Hg2P2O7·2H2O (P-1): theory against experiment

Volume
- measured: 11.19 Å³/atom (diffraction)
- calculated, r²SCAN+rVV10: 10.84 Å³/atom
- calculated, the RPA on the volume (on r²SCAN's orbitals): 11.11 Å³/atom
- calculated, DFT (r2SCAN): 11.18 Å³/atom